{"compound": "LiLa₂RuO₆ (lithium lanthanum ruthenium oxide)", "space_group": "C2/m", "method": "r2SCAN+rVV10", "remark": "not the ground state", "largest spin moment on one atom [μB]": 2.056, "experiment": "LiLa2RuO6 (P21/c): ordered moment = 2.2 μB (for Ru, give or take 0.2, by neutron diffraction)"}
{"compound": "elemental rhodium(001)", "system": "17.0 Å thick film", "method": "WC", "calculated band gap [eV]": 0.0, "experiment": "bulk Rh (Fm-3m): band gap = 0 eV (a metal, no gap)"}